First-principles data

Task: estimate the WC result for Fe₂SeTe (P6̄m2).
Answer: magnetization M 1.08 μB/atom

Q: What does PBE give for a (111) film of Ni3Fe (about 8 Å thick, with Co for the outermost Ni)?
A: The magnetization M is 1.55 μB/atom.

Task: estimate the PBE result for Ti2MnCo (P4/mmm).
Answer: magnetization M 0.04 μB/atom

Q: What does PBE give for the Co₄Fe (100) surface (C2/m) (d_slab = 3.6 Å)?
A: The magnetization M is 1.94 μB/atom.

Q: What does PBEsol give for O3-type CrNaS₂?
A: The magnetization M is 0.75 μB/atom.

Task: estimate the RPBE result for the O₄TiV (010) surface (Cmmm) (d_slab = 6.5 Å).
Answer: magnetization M 0.17 μB/atom

Q: What does r²SCAN give for the L10 FeNi (110) surface (P4/mmm) (d_slab = 7.0 Å)?
A: The magnetization M is 1.78 μB/atom.

Q: What does vdW-DF-C09 give for CrO₄Ta (Cmmm)?
A: The magnetization M is 0.50 μB/atom.

Task: estimate the PBE result for the AlO₃V (0001) surface (R3̄) (d_slab = 13.6 Å).
Answer: magnetization M 0.40 μB/atom

Task: estimate the HSEsol result for O₈TaTi₂V (P1).
Answer: magnetization M 0.17 μB/atom

Q: What does PBE give for GaGeMn (P4/nmm) (remark: doubtful)?
A: The magnetization M is 0.62 μB/atom.
Experimentally, GaGeMn (P4/nmm) has a saturation moment per atom of 0.553 μB (Cu2Sb type).

Task: estimate the AM05 result for the CoCu (112̄0) surface (R3̄m) (d_slab = 6.2 Å).
Answer: magnetization M 0.84 μB/atom

Q: What does PBEsol give for Mn3Fe3Sb2P (P-6) (remark: doubtful: it relaxed to a cell whose proportions differ from the given one's by over 8%)?
A: The magnetization M is 1.35 μB/atom.

Task: estimate the PBEsol result for AgAl₂Co (P4/mmm).
Answer: magnetization M 0.13 μB/atom

Task: estimate the PBE result for the B2 CoFe (110) surface (Pm3̄m) (d_slab = 15.8 Å).
Answer: magnetization M 2.26 μB/atom

Task: estimate the PBE result for the (110) surface of L10 NiMn (P4/mmm) (10.2 Å film).
Answer: magnetization M 2.19 μB/atom

Task: estimate the revPBE result for the Co (001) surface (Fm3̄m) (d_slab = 5.3 Å).
Answer: magnetization M 1.81 μB/atom

Q: What does PBEsol give for CoFeNi (Imm2)?
A: The magnetization M is 1.62 μB/atom.
In the lab, Fe0.3333Co0.3333Ni0.3333 (alloy, Fm-3m) shows a saturation moment per atom of 1.7 μB (5 K, SQUID magnetometry).

Task: estimate the PBEsol result for the CoFe₃ (010) surface (Immm) (d_slab = 4.0 Å).
Answer: magnetization M 2.45 μB/atom

Q: What does PBE give for a sheet of Mn2P2SeS5 (remark: not the ground state)?
A: The magnetization M is 0.95 μB/atom.

Q: What does PBEsol give for the (001) surface of FeGa3 (P42/mnm) (16.2 Å film)?
A: The magnetization M is 0.11 μB/atom.

Task: estimate the r²SCAN result for the Fe₃Ge₂ (112̄0) surface (P6̄m2) (d_slab = 7.9 Å).
Answer: magnetization M 1.48 μB/atom

Task: estimate the PBE result for Co₂Cu (P3̄m1).
Answer: magnetization M 1.07 μB/atom

Task: estimate the PBE result for the (100) surface of MnFeGaBi (Pmn21) (6.2 Å film).
Answer: magnetization M 1.34 μB/atom